Computed values

Crystal & Symmetry & Functional & Remark & Result & measured \\
\hline
TaCu₃Se₂S₂ & Pmn2₁ & HSE06 & - & calculated minimum vertical gap between the valence and conduction bands 1.68 eV & - \\
WZr₁₅O₉N₁₆ & R3 & r²SCAN & - & calculated minimum vertical gap between the valence and conduction bands 2.51 eV & - \\
LaAsS & Pnma & r²SCAN+rVV10 & - & calculated minimum vertical gap between the valence and conduction bands 0.39 eV & - \\
NbSbO₅ & Cc & HSE06 & - & calculated minimum vertical gap between the valence and conduction bands 4.15 eV; theoretical density 5.95 g/cm³; E_hull (compound itself excluded from the hull) 10 meV/atom & - \\
Al₈Co₃BeO₁₆ & P6₃mc & r²SCAN+U & - & calculated minimum vertical gap between the valence and conduction bands 3.82 eV & - \\
PbCa₂O₄ & Pbam & HSE06 & - & calculated minimum vertical gap between the valence and conduction bands 3.02 eV; calculated energy gap including spin-orbit interaction 2.76 eV & band gap 2.94 eV (orthorhombic, powder) \\
Be4PaN4 & I4/m & HSE06 & - & calculated minimum vertical gap between the valence and conduction bands 1.86 eV & - \\
Ba₇SiO₁₃B₃Br & P6₃mc & HSE06 & - & calculated minimum vertical gap between the valence and conduction bands 5.71 eV & - \\
garnet-type W₂Pr₃Li₃O₁₂ & - & HSE06 & 4f levels left out & calculated minimum vertical gap between the valence and conduction bands 4.75 eV & - \\
Y₂Se₃ & Fddd & HSE06 & - & calculated minimum vertical gap between the valence and conduction bands 2.19 eV & - \\
λ-Ta₂O₅ & - & HSE06 & - & calculated minimum vertical gap between the valence and conduction bands 3.75 eV; calculated energy gap including spin-orbit interaction 3.71 eV & Ta2O5 (Amm2): band gap 4.0 eV (powder, diffuse reflectance) \\
CdMgSi₂P₄ & I4̄ & HSE06 & - & calculated minimum vertical gap between the valence and conduction bands 2.11 eV; calculated energy gap including spin-orbit interaction 2.10 eV & - \\